Calculations on AlB7N8 (space group Pmm2, No. 25) with GFN1-xTB (tight binding) (remark: doubtful: it relaxed to a cell whose proportions differ from the given one's by over 8%) yield a directionally averaged hole effective mass (harmonic mean) of 1.524 m₀. With GGA-PBE, we obtain for C15 BiAu2 a cell volume per atom of 22.0 Å^3/atom. When BiAu2 (Fd-3m) is measured, the volume is 20.87 Å³/atom (diffraction).